Computed values

DFT-HSE06 gives the Li2RaSnSe4 (100) surface (space group I-42m) (film thickness 7.1 Å) a theoretical band gap of 3.01 eV.

DFT-HSE06 predicts that the MoMn2B4 (100) surface (space group Immm) (film thickness 6.0 Å) has a theoretical band gap of 0.00 eV.

DFT-HSE06 predicts that the La3Pd3Ge (010) surface (space group Imm2) (film thickness 10.8 Å) has a theoretical band gap of 0.00 eV.

DFT-HSE06 gives the TiRh2 (010) surface (space group Cmmm) (film thickness 11.8 Å) a theoretical band gap of 0.00 eV.

r²SCAN+SOC predicts that MgZrSb (space group I4/mmm) has a theoretical band gap of 0.00 eV.

HSE12 gives PbSnSTe (space group P21/m) a theoretical band gap of 0.96 eV.

DFT-r2SCAN gives the CoPdAu2Sn4 (010) surface (space group C2/m) (film thickness 10.3 Å) a theoretical band gap of 0.00 eV.

DFT-HSE06 gives the ScPdAu4 (010) surface (space group C2/m) (film thickness 17.3 Å) a theoretical band gap of 0.00 eV.

DFT-HSE06 gives the (100) surface of RhCo2Pt (space group I-4m2) (7.4 Å film) a theoretical band gap of 0.00 eV.

GW (G0W0 from PBE) gives carbon (C) (space group Fd-3m) a theoretical band gap of 5.46 eV. In experiments on C (Fd-3m), the band gap is 5.48 eV (diamond, CVD).

DFT-PBEsol gives TaRu2 (space group Fd-3m) a theoretical band gap of 0.00 eV.

DFT-HSE06 gives ordered In0.8Al0.2As (space group I-4) a theoretical band gap of 0.85 eV.

DFT-PBEsol gives the orthorhombic BaCu2S2 (001) surface (film thickness 5.1 Å) a theoretical band gap of 0.57 eV. Experiment gives bulk BaCu2S2 (α, Pnma) a band gap of 2.3 eV.

DFT-r2SCAN gives the (100) surface of TaVMo (space group P4/nmm) (4.7 Å film) a theoretical band gap of 0.00 eV.

optPBE-vdW predicts that the (010) surface of GeSi3C3Sn (space group Amm2) (13.8 Å film) has a theoretical band gap of 0.00 eV.

SCAN+rVV10 gives Cs2SnBr4I2 (space group I4/mmm) a theoretical band gap of 1.29 eV. Experimentally, Cs2SnBr4I2 (alloy, Fm-3m) has an optical gap of 1.63 eV (film, UV-vis-NIR absorption edge).

DFT-r2SCAN gives the NaReF6 (110) surface (space group Fm-3m) (film thickness 8.9 Å) a theoretical band gap of 0.20 eV.

DFT-PBEsol predicts that a slab model of the (110) surface of PtPdCu2 (~8 Å thick, outermost Cu replaced by Au) has a theoretical band gap of 0.00 eV.

DFT-HSE06 predicts that the WRh2 (001) surface (space group I41/amd) (film thickness 5.7 Å) has a theoretical band gap of 0.00 eV.

DFT (LDA) predicts that the Ta2WMn (110) surface (space group Fm-3m) (film thickness 4.4 Å) has a theoretical band gap of 0.00 eV.

DFT-HSE06 predicts that a slab model of the (110) surface of Ba2MgAu (≈8-Å-thick layer with the outermost Au substituted by Ag, indices in the ordered crystal's lattice basis) has a theoretical band gap of 0.00 eV.

DFT-PBEsol predicts that the Ba4N2HBr (11-20) surface (space group R-3m) (film thickness 10.0 Å) has a theoretical band gap of 0.92 eV.

DFT (LDA) gives KPrTe2 (space group R-3m) a theoretical band gap of 0.00 eV.

r²SCAN+SOC gives the (10-10) surface of Nb4W3Mo2 (space group P-3m1) (15.6 Å film) a theoretical band gap of 0.00 eV.